Simulation summary

ZrN (space group F-43m), on the lattice of NbN by r²SCAN (remark: without LO-TO splitting) -> highest optical phonon frequency at Γ 598 cm⁻¹
NaLaHf₂O₆ (space group #123) by SevenNet-0 (machine-learned potential) (remark: without LO-TO splitting) -> highest optical phonon frequency at Γ 764 cm⁻¹
cobalt monogermanide (space group #221) by GGA-PBEsol (remark: without LO-TO splitting) -> highest optical phonon frequency at Γ 179 cm⁻¹
ordered ZnSe₀.₅Te₀.₅ (space group #156), (0001)-plane biaxial strain: +2% by PBEsol+D3 (remark: without LO-TO splitting) -> highest optical phonon frequency at Γ 228 cm⁻¹
TlZnLaMoO₆ (space group #216) by PET-OMat-S (machine-learned potential) (remark: without LO-TO splitting) -> highest optical phonon frequency at Γ 771 cm⁻¹
In3P2Sb (space group I-4m2) by GGA-PBEsol (remark: without LO-TO splitting) -> highest optical phonon frequency at Γ 299 cm⁻¹ [experiment: In3P2Sb (alloy, F-43m): highest zone-centre phonon 295 cm⁻¹ (film, room-temperature Raman scattering)]
ZrGeSi₂O₈ (space group #10) by rigid-ion Morse (force field) (remark: without LO-TO splitting) -> highest optical phonon frequency at Γ 993 cm⁻¹
Cu2Al2SSe3 (space group C2) by PET-OMAD-S (machine-learned potential) (remark: without LO-TO splitting) -> highest optical phonon frequency at Γ 402 cm⁻¹
VSi2 (space group I4/mmm) by optB88-vdW (remark: without LO-TO splitting) -> highest optical phonon frequency at Γ 387 cm⁻¹
LiMg (space group #187) by CHGNet 0.3.0 (machine-learned potential) (remark: without LO-TO splitting) -> highest optical phonon frequency at Γ 275 cm⁻¹
ZrTiO4 (space group I-4m2) by CHGNet 0.3.0 (machine-learned potential) (remark: without LO-TO splitting) -> highest optical phonon frequency at Γ 596 cm⁻¹ [experiment: ZrTiO4 (zirconium titanate, Zr/Ti disordered, Pbcn): highest zone-centre phonon 790 cm⁻¹ (powder, Raman spectroscopy)]
MoSi2-type AlAu₂ by GGA-PBEsol (remark: without LO-TO splitting) -> highest optical phonon frequency at Γ 201 cm⁻¹
Cd2TeSe (space group P-4m2), -4.5% biaxial strain in the (001) plane, other dimensions held by bond-order (force field) (remark: without LO-TO splitting) -> highest optical phonon frequency at Γ 244 cm⁻¹
TiTaW (space group Imma) by GGA-PBEsol (remark: without LO-TO splitting) -> highest optical phonon frequency at Γ 402 cm⁻¹
hexagonal-diamond germanium (space group #194) by PBE+D3(BJ) (remark: without LO-TO splitting) -> highest optical phonon frequency at Γ 285 cm⁻¹ [experiment: highest zone-centre phonon 299 cm⁻¹ (4-layer polytype, powder, Raman)]
NaInS₂ (space group #33) by r²SCAN (remark: without LO-TO splitting) -> highest optical phonon frequency at Γ 346 cm⁻¹ [experiment: NaInS2 (rhombohedral layered, R-3m): highest zone-centre phonon 293 cm⁻¹ (film, 300 K, Raman)]